{"formula": "Ga2Te2Se", "sg": "Cc", "xc": "PBE", "V/N [Å3/atom]": 30}
{"formula": "Ba5Sb3", "sg": "P63/mcm", "xc": "r²SCAN", "V/N [Å3/atom]": 43}
{"formula": "Li₄NF", "sg": "R3̄m", "xc": "HSE06", "V/N [Å3/atom]": 10}
{"formula": "RuCrO₄", "sg": "Cmmm", "xc": "r2SCAN+U", "V/N [Å3/atom]": 10}
{"formula": "FeFrF₃", "sg": "C222₁", "xc": "r2SCAN+U", "V/N [Å3/atom]": 18}
{"formula": "perovskite FeNaF₃", "xc": "r²SCAN", "V/N [Å3/atom]": 12, "expt.": "FeNaF3 (Cmcm): volume = 11.95 Å³/atom (300 K, diffraction)"}
{"formula": "NdLiO₂", "sg": "P4/mmm", "xc": "r²SCAN", "V/N [Å3/atom]": 12}
{"formula": "VCrF₅", "sg": "C2/c", "xc": "r2SCAN+U", "V/N [Å3/atom]": 12}
{"formula": "TcAgCl₆", "sg": "C2/c", "xc": "r2SCAN+rVV10", "V/N [Å3/atom]": 23}
{"formula": "WZ InP", "xc": "r2SCAN+rVV10", "V/N [Å3/atom]": 25, "expt.": "InP (F-43m): volume = 25.27 Å³/atom (diffraction)"}
{"formula": "OsSi₃P₃H", "sg": "Cmc2₁", "xc": "r²SCAN", "V/N [Å3/atom]": 15}
{"formula": "ZrIn₂F₆", "sg": "P3̄m1", "xc": "PBE", "V/N [Å3/atom]": 25}
{"formula": "CuCs₂Sb", "sg": "Cmcm", "xc": "HSEsol", "V/N [Å3/atom]": 40}
{"formula": "BiAgP₂Se₆", "sg": "R3", "xc": "vdW-DF-cx", "V/N [Å3/atom]": 25, "expt.": "BiAgP2Se6 (R-3): volume = 25.30 Å³/atom (293 K, diffraction)"}
{"formula": "MgPtH6", "sg": "Fm-3m", "xc": "r²SCAN", "V/N [Å3/atom]": 11}
{"formula": "HgNi₂Y₂", "sg": "Cmmm", "xc": "r²SCAN", "V/N [Å3/atom]": 20}